Measurements on unstrained Ti (P63/mmc) find a volume of 17.66 Å³/atom (diffraction). hcp Ti ((0001) in-plane biaxial strain of +2.4%) was studied in MEAM (force field), where its mean atomic volume equals 18.1 Å3/atom.
Within PET-OMat-S (machine-learned potential), Cd₂AsCl (P3m1, No. 156) is found to have a mean atomic volume of 31.2 Å3/atom.
BaSrTi₂O₆ (P4/mmm, No. 123) ((110) in-plane biaxial strain of -0.5%) was studied in rigid-ion Morse (force field), where its mean atomic volume equals 12.4 Å3/atom.
Co2Mg11 (I-43m) was studied in DFT (PBEsol), where its mean atomic volume equals 19.0 Å3/atom.
K₃BrI₂ (P-3m1, No. 164) was studied in WC, where its mean atomic volume equals 40.7 Å3/atom.
InGaAsSb (R3m, No. 160) was studied in PET-MAD-S 1.6 (machine-learned potential), where its mean atomic volume equals 28.6 Å3/atom.
ZrMoN₂ (P-6m2, No. 187) ((0001) in-plane biaxial strain of -0.5%) was studied in vdW-DF-cx, where its mean atomic volume equals 12.6 Å3/atom.
Sn₂GeSiO₈ (Pmmm, No. 47) ((100) in-plane biaxial strain of +2%) was studied in MACE-MPA-0 (machine-learned potential), where its mean atomic volume equals 11.1 Å3/atom.
NiIr (R-3m, No. 166) was studied in DFT (PBE), where its mean atomic volume equals 12.9 Å3/atom.
Measurements on Li2AgBi (F-43m) find a volume of 19.10 Å³/atom (diffraction). Li₂AgBi (Fm-3m, No. 225) was studied in DFT (LDA), where its mean atomic volume equals 17.2 Å3/atom.
Measurements on ZrN (Fm-3m) at ambient pressure find a volume of 11.99 Å³/atom (diffraction). Within CHGNet 0.3.0 (machine-learned potential), cubic ZrN (at a pressure of 6 GPa) is found to have a mean atomic volume of 11.9 Å3/atom.
Within DFT (PBE), Hf₄CN₂ (I-4m2, No. 119) (-0.75% uniaxial strain parallel to [110]) is found to have a mean atomic volume of 13.7 Å3/atom.
GaAlN₂ (P3m1, No. 156) was studied in DFT (r2SCAN), where its mean atomic volume equals 10.9 Å3/atom.
Within PET-MAD-S 1.6+D3(BJ) (machine-learned potential), InAlN₂ (R3m, No. 160) is found to have a mean atomic volume of 12.8 Å3/atom.
TiSiO4 (P63mc) was studied in SevenNet-l3i5 (machine-learned potential), where its mean atomic volume equals 21.0 Å3/atom.
Within DFT (PBE), SnSiGe₂ (I-42d, No. 122) ((001) in-plane biaxial strain of -2%) is found to have a mean atomic volume of 25.1 Å3/atom.
Ti₄W₃IrSi₈ (Pm, No. 6) (at a pressure of 12 GPa) was studied in DFT (LDA), where its mean atomic volume equals 13.1 Å3/atom.
Within DFT (r2SCAN), Mg₃FeB₈ (Cmmm, No. 65) ((001) in-plane biaxial strain of +1.5%) (remark: doubtful) is found to have a mean atomic volume of 9.3 Å3/atom.
Within DFT (PBEsol), Hf₂WC₃ (I4/mmm, No. 139) is found to have a mean atomic volume of 11.4 Å3/atom.
Bi₂SeTe₂ (R3m, No. 160) was studied in rev-vdW-DF2, where its mean atomic volume equals 32.6 Å3/atom.
Ga₃AlAs₃Sb (Cm, No. 8) (-0.8% uniaxial strain parallel to [001]) was studied in PET-OMat-S (machine-learned potential), where its mean atomic volume equals 25.1 Å3/atom.
Experimentally, SnO2 (P42/mnm) has a volume of 11.92 Å³/atom (diffraction). Within PET-OMat-S (machine-learned potential), columbite-type SnO₂ is found to have a mean atomic volume of 12.4 Å3/atom.
In₄NP₂As (R3m, No. 160) was studied in DFT (r2SCAN), where its mean atomic volume equals 23.7 Å3/atom.
Nb₃NiZn (I4mm, No. 107) (-1.6% uniaxial strain parallel to [100]) was studied in DFT (PBE), where its mean atomic volume equals 15.9 Å3/atom.